(11-20)-oriented cinnabar HgTe surface; r2SCAN+rVV10; surface energy: 0.3 J/m²
Ga4AsP3 (P-43m); r²SCAN; calculated band gap: 1.6 eV; vs observed: GaP0.75As0.25 (alloy, F-43m): band gap 2.12 eV (300 K, indirect, single-crystal epitaxial film, optical measurement)
Th3P4-type La3Se4; r2SCAN, harmonic; lowest optical phonon at Γ (negative if imaginary) by r2SCAN: 53 cm⁻¹; highest phonon at Γ without the LO shift by r2SCAN: 166 cm⁻¹; lowest phonon among the waves that double the cell (negative if imaginary) by r2SCAN: 44 cm⁻¹; most imaginary phonon (negative, or 0 if there is none) by r2SCAN: 0 cm⁻¹; top of the phonon spectrum by r2SCAN: 166 cm⁻¹; mean phonon frequency by r2SCAN: 110 cm⁻¹
Li4LuSc3C2O4 (R-3m); r²SCAN; volume: 11 Å³ per atom
Mg2SiO4 (P-3m1); HSE; lattice thermal conductivity in its best direction at 300 K by the Boltzmann equation in HSE06: 12.83 W/(m K)
Zn3ZrTi2N6 (Pna21); r2SCANh; electronic permittivity: 6.60; lowest optical vibration at Γ: 58 cm⁻¹; highest vibration at Γ, with the longitudinal shift: 816 cm⁻¹
Li3Ti3V2Co5Ge5 (Imm2); r2SCAN+rVV10; shear modulus: 104 GPa; Young's modulus: 259 GPa
Tb4PtGa12 (Im-3m); r2SCAN, at 300 K with vibrations; volume at 300 K with vibrations by r2SCAN: 18.78 Å³ per atom
(010)-oriented Th3PoO8 surface (Cm); r²SCAN; surface energy: 1.2 J/m²
KGaSe2 (I-4m2); r2SCAN with independent particles and HSE06's gap, at long wavelengths; long-wave birefringence by independent particles: 0.011; long-wave refractive index by independent particles: 2.32
Zn2AuInTe4 (I-4); HSE; calculated least direct gap: 0.96 eV
(001)-oriented Hf3Sb2O9 surface (C2); r²SCAN; surface energy: 0.1 J/m²
Li2BaGaAlO2N2 (P2/m); DFT-LDA; bulk modulus: 115 GPa
GaSe (Pnnm); r2SCANh; calculated least direct gap: 2.37 eV; calculated band gap with spin-orbit coupling: 2.00 eV; density: 4.71 g/cm³; energy above competing phases: 98 meV/atom; vs observed: GaSe (P-6m2): band gap 1.98 eV (modulated reflectance at room temperature); GaSe (hexagonal, layered): density 5.03 g/cm³; GaSe (mixed γ-ε): smallest direct gap 2.13 eV (single crystal, 1.5 K, at zone centre, mixed γ-ε stacking, exciton series fit)
Ir2AlSb3Te2 (Pc); HSE; calculated least direct gap: 0.77 eV
HfTeS (C2/m); r2SCAN+rVV10; calculated band gap: 0.0 eV
(101)-oriented LiGaS2 surface (I-42d); r2SCAN+rVV10; surface energy: 0.7 J/m²
MgRhBi (Pnma); r2SCAN+rVV10, with independent particles; film's extinction coefficient k at 193 nm: 2.14; film's refractive index n at 193 nm: 1.59; thickness for an optical density of 3 at 193 nm: 50 nm
Rb14Cu12O13 (Pm-3m); r2SCAN+U; volume: 21 Å³ per atom
Cs2KSc(BO3)2 (P21); r²SCAN; bulk modulus: 34 GPa
Nb2Ge (Pnma); r²SCAN; density: 8.36 g/cm³; cohesive energy: 6.09 eV/atom; states at Fermi level: 0.367 per eV per atom
YZnSn (P63/mmc); r²SCAN; density: 6.53 g/cm³; energy above competing phases: -63 meV/atom; cohesive energy: 3.64 eV/atom; states at Fermi level: 0.15 per eV per atom
Ba3Zn7O10 (Pmmm); r²SCAN; magnetic moment: 0.0 μB per atom
AlB2N3 (Imm2); HSE; formation energy: -1.1 eV per atom
Er7Ga2Si6 (Immm), wavelength: 633, thickness: 10; r2SCAN+rVV10, from the optical spectrum; plasma energy of the free electrons: 3.24 eV
Dy6SbO12 (R-3); r²SCAN; formation energy: -3.4 eV per atom
DyNiSi (Pnma); r²SCAN; formation energy: -0.9 eV per atom
Pt2ThS4 (I41/a); r2SCAN with the gap of HSE06, with independent particles; film's extinction coefficient k at 248 nm: 1.46; film's refractive index n at 248 nm: 2.82
Al2(CN2)3 (R-3c), temperature: 300; Boltzmann equation in the hybrid HSE06; mean lattice thermal conductivity at 300 K by the Boltzmann equation in HSE06: 13.55 W/(m K); lattice thermal conductivity in its worst direction at 300 K by the Boltzmann equation in HSE06: 11.76 W/(m K); ratio of the best direction's lattice thermal conductivity to the worst's at 300 K by the Boltzmann equation in HSE06: 1.46; mean width of the phonons, as a share of their frequency, at 300 K by the Boltzmann equation in HSE06: 1.22 %; share of the lattice thermal conductivity that is tunnelling between modes at 300 K by the Boltzmann equation in HSE06: 5.07 %
BaAuSbTe3 (P21/c); r²SCAN; volume: 33 Å³ per atom
Mo4TcSi3 (I4/mcm); r²SCAN; shear modulus: 120 GPa; Young's modulus: 313 GPa
Sn(NH3)ICl (P1); r2SCAN+rVV10; volume: 20 Å³ per atom